Calculated properties

HSE06 gives NaBiSn2O6 (space group C2/m) a mean atomic volume of 16.6 A^3/atom.

PET-OMat-S+D3(BJ) (machine-learned potential) predicts that BaSr2Mg3O6 (space group C2) has a mean atomic volume of 15.9 A^3/atom.

EAM (force field) gives ZrPt6Ag (space group P4/mmm) (+1.2% (001) biaxial strain) a mean atomic volume of 16.2 A^3/atom.

HSE06 gives K2AgAuO2 (space group C2/m) a mean atomic volume of 27.8 A^3/atom.

r2SCAN+D3(BJ) predicts that 1T-vanadium(IV) sulfide (-1.5% (10-10) biaxial strain) has a mean atomic volume of 16.4 A^3/atom.

PET-OMAD-S (machine-learned potential) gives Na2LiWO3Cl3 (space group R3) a mean atomic volume of 17.0 A^3/atom.

r2SCAN gives Ta2W4Mo (space group R-3m) ([0001] axis strained uniaxially by +2.4%) a mean atomic volume of 16.6 A^3/atom.

OFR2 predicts that Ta2CrOs (space group P4/mmm) has a mean atomic volume of 15.1 A^3/atom.

MACE-MPA-0 (machine-learned potential) gives UAu2Si2 (space group I4/mmm) a mean atomic volume of 18.6 A^3/atom.

r2SCAN predicts that TlKIn2O2 (space group Cm) (pressure: 6 GPa) has a mean atomic volume of 19.2 A^3/atom.

HISS gives Ta2NbGe3C6 (space group P3m1) a mean atomic volume of 12.9 A^3/atom.

rVV10 predicts that C8H6Br4 (space group P-1) (pressure: 4 GPa) has a mean atomic volume of 12.1 A^3/atom. In the lab, C8H6Br4 (P-1) at ambient pressure shows a volume of 14.70 Å³/atom (100 K, diffraction).

OFR2 gives Ni3In (space group I4/mmm) a mean atomic volume of 12.5 A^3/atom.

PBEsol predicts that Zr4CuAl (space group P4/mmm) has a mean atomic volume of 19.3 A^3/atom.

BEEF-vdW predicts that ordered PbMgS0.5Se1.5 (space group P4mm) has a mean atomic volume of 25.8 A^3/atom.

r2SCAN+D3(BJ) gives C18H4F4N4S4 (space group P-1) (at 1 GPa) a mean atomic volume of 11.3 A^3/atom. In the lab, C18H4F4N4S4 (P-1) at ambient pressure shows a volume of 12.15 Å³/atom (93 K, diffraction).